Computed values

[DFT (LDA)] hcp elemental silver(10-10) (No. 194), 7.5-Å-thick slab (remark: doubtful: it includes the strain energy of another functional's geometry): E_surf = 1.19 J/m2; vs expt.: Ag (Fm-3m): mean surface energy = 1.14 J/m² (crystal-vapor)
[PET-OMat-S (machine-learned potential)] Al₃InAsSb₃ (No. 160): longitudinal sound velocity v_l (polycrystalline) = 4.380 km s⁻¹, transverse elastic wave velocity in the polycrystal = 2.463 km s⁻¹, Debye temperature (elastic) = 262.9 K
[DFT (LDA)] bulk Janus 2H-MoSSe, niobium atom occupying a molybdenum lattice site (NbMo), substitution level 1/8: theoretical maximum gap around the Fermi energy = 0.507 eV, theoretical ε(lowest unoccupied) − ε(highest occupied) = 0.000 eV; vs expt.: MoSSe (P3m1): optical gap = 1.78 eV (film, 1 layer, 0 K, photoluminescence of the neutral exciton)
[DFT (PBEsol)] LiGaC (No. 216) (remark: doubtful): lattice parameter along the a axis = 4.933 angstrom, average distance from each atom to its closest neighbor = 2.136 angstrom, avg. distance from Ga to its 4 NNs = 2.136 angstrom
[DFT (r2SCAN)] beta-copper(I) gallium oxide: formation enthalpy = -1.34 eV per atom
[DFT (PBE)] Co3Cu2 (Immm), (001) surface, 18.2 Å film: average DOS within approximately ±0.2 eV of the Fermi level = 1.086 states/eV per atom, spin polarization around the Fermi energy = -64.85 %, largest local spin magnetic moment μ_spin = 1.761 μ_B
[HSE03] In₃NAs₂(100) (No. 44), 6.0-Å-thick slab: theoretical band-gap energy = 1.18 eV
[HSEsol] PtSnMoSe₆ (No. 146), two-dimensional crystal, 1L (remark: doubtful): ionization potential = 5.59 eV
[PET-OMAD-S (machine-learned potential)] ordered Ba₁.₅Sr₀.₅Bi(100) (No. 71), 5.3-Å-thick slab: E_surf = 0.23 J/m2
[rSCAN] Al₃BAs₄ (No. 160), neutral vacant aluminum site (VAl) (site 3 of 3), supercell of 32 atoms (remark: doubtful): net magnetic moment of the simulation cell (spin only) = 0.204 μ_B, largest local spin magnetic moment μ_spin = 0.035 μ_B
[hybrid DFT (HSE06)] chalcopyrite CdSnAs2 (I-42d), (110) surface, 8.6 Å film: theoretical direct gap E_g,dir = 1.378 eV; vs expt.: bulk CdSnAs2 (I-42d): band gap = 0.22 eV (polycrystal, 98% dense, thermal activation of high-temperature resistivity)
[PW91] SnGe₃Si₂N₈ (No. 6), aluminum atom occupying a germanium lattice site (AlGe) (site 2 of 3), substitution level 1/6 (remark: doubtful: the moment doesn't fit the electron count, so bands are partly filled on this k-mesh): net magnetic moment of the simulation cell (spin only) = 0.690 μ_B, largest local spin magnetic moment μ_spin = 0.143 μ_B
[DFT (r2SCAN)] Ru₃Pt(100) (No. 44), 5.4-Å-thick slab: E_surf = 3.01 J/m2
[PBE+D3(BJ)] HfSTe (No. 156), two-dimensional crystal, 1L: cleavage energy = 0.43 J/m2
[DFT (PBE)] AgAl₃, slab model of the (100) surface, parent-cubic {111} orientation, with a thickness of about 10 Å: work function = 4.05 eV
[DFT (PBEsol)] indium metal(10-10) (No. 194), 8.7-Å-thick slab: theoretical band-gap energy = 0.00 eV; vs expt.: bulk In (I4/mmm): band gap = 0 eV (a metal, no gap)
[hybrid DFT (HSE06)] PbSnO2 (P4mm), sheet, 2 layers (remark: doubtful): E_vac − E_CBM = 4.32 eV
[DFT (r2SCAN)] ordered InAs₀.₂₅Sb₀.₇₅ (No. 38), cadmium atom occupying an indium lattice site (CdIn) (next to 2 As and 2 Sb), 12.5% Cd substitution: lattice parameter along the a axis = 4.550 angstrom, b = 9.078 angstrom, unit cell dimension c = 12.88 angstrom, mean dopant-site bond length (CN = 4) = 2.752 angstrom, ΔV/V (per-atom volumes) = -0.820 %
[DFT (PBEsol)] FeCoB₂(010) (No. 26), 3.9-Å-thick slab: magnetic moment = 0.76 μB per atom
[PBEsol+D3(BJ)] BiSbSeTe₂ (No. 160), two-dimensional crystal, 3 layers thick (remark: doubtful): E_vac − E_CBM = 5.14 eV
[DFT (PBE)] zinc-blende Sn₀.₅Ge₀.₅, neutral vacant tin site (VSn), 32-atom supercell, Sn-rich conditions: formation energy E_f = 2.60 eV
[DFT (PBEsol)] HfMoN₂ (No. 187): lattice parameter along the a axis = 2.975 angstrom, unit cell dimension c = 5.498 angstrom
[DFT (r2SCAN)] InGaSeTe (No. 160), two-dimensional crystal, 1L: harmonic average of the effective mass of holes over crystal directions = 2.999 mₑ
[DFT (PBE)] Ga2Al2NP3 (Cm): volume = 17.9 Å^3/atom
[DFT (PBEsol)] SnSi₃CGe₃(010) (No. 8), 3.8-Å-thick slab (remark: doubtful: it includes the strain energy of another functional's geometry): E_surf = 0.75 J/m2
[HSE06@PBE] wurtzite indium(III) phosphide(10-10) (No. 186), 10.7-Å-thick slab: theoretical direct gap E_g,dir = 1.806 eV; vs expt.: InP (P63mc): band gap = 1.42 eV (nanostructure, 300 K, photoluminescence)
[MS2] 3R-MoSe2 (R3m), sheet, 1 layer: theoretical direct gap E_g,dir = 1.500 eV; vs expt.: bulk MoSe2 (2H, P63/mmc): smallest direct gap = 1.69 eV (single crystal, 77 K, A exciton series limit, E perpendicular to c, exciton absorption series)
[DFT (r2SCAN)] GeSiC(010) (No. 12), 5.1-Å-thick slab: theoretical band-gap energy = 0.00 eV
[DFT (PBE)] TiNbO₄, slab model of the (100) surface, approximately 10 Å in thickness, {110}-oriented in the parent tetragonal frame, selenium in place of the outermost oxygen: average distance from each atom to its closest neighbor = 2.042 angstrom, height difference Δz between the highest and lowest atoms = 10.99 angstrom, distance from a substituted site to the nearest host atom in the film = 2.531 angstrom
[DFT (PBEsol)] rock-salt InAs (Fm-3m), (001) surface, 16.9 Å film: average distance from each atom to its closest neighbor = 2.785 angstrom, film thickness (nucleus to nucleus) = 14.38 angstrom, shortest interatomic contact = 2.778 angstrom
[rev-vdW-DF2] NbWTe4 (P-6m2) (remark: doubtful: the average over energy may be far from the value at the Fermi level itself, and can even change the other way): average DOS within approximately ±0.4 eV of the Fermi level = 0.476 states/eV per atom
[DFT (LDA)] PtNi₂Cu₂Al₅ (No. 156): average DOS within approximately ±0.2 eV of the Fermi level = 0.318 states/eV per atom, shear modulus (VRH average) = 68.40 GPa, Hill-averaged Young's modulus = 177.3 GPa, second-order elastic constant C11 = 237.7 GPa, second-order elastic constant C12 = 107.3 GPa, second-order elastic constant C13 = 92.26 GPa